ordered PbS0.5Se0.5 in R-3m, no. 166
functional: HSE06@PBE
theoretical E_g^dir: 0.590 eV
experiment: PbS0.5Se0.5 (alloy, Fm-3m): band gap 0.33 eV (300 K)

TaVSi4 in C222, no. 21
functional: DFT (PBE)
remark: doubtful: it includes the strain energy of another functional's geometry
energy difference ΔE with respect to the P2 ordered configuration: -1.682 meV atom⁻¹

wurtzite zinc selenide, (0001) plane strained biaxially by -1%
functional: HSE06@PBE
theoretical band-gap energy: 2.2 eV
experiment: unstrained ZnSe (wurtzite, P63mc): band gap 2.8 eV

Sc3InGaN5 in Cm, +2.4% biaxial strain in the (001) plane, other dimensions held
functional: DFT (PBEsol)
energy difference ΔE with respect to the unstrained lattice: 17.91 meV atom⁻¹
mean biaxial stress (tension positive): 10.34 GPa

CaFe2PAs in I4mm, no. 107
functional: DFT (PBEsol)
unit-cell parameter a: 3.856 Å
unit-cell edge length c: 9.981 Å
theoretical density: 5.766 g/cm3
mean nearest-neighbor separation: 2.370 Å

C3Si5 in P3m1, no. 156
functional: PET-OMat-S (machine-learned potential)
V/N: 12 Å^3/atom

K3Ta2NbO9 in P4/mmm, no. 123
functional: r²SCAN+D3(BJ)-ATM
E_f: -2.9 eV per atom

SrPbRu2O6 in I-42m, +1% biaxial strain in the (110) plane
functional: DFT (PBEsol)
ε_⊥ (normal to the (110) plane): -0.821 %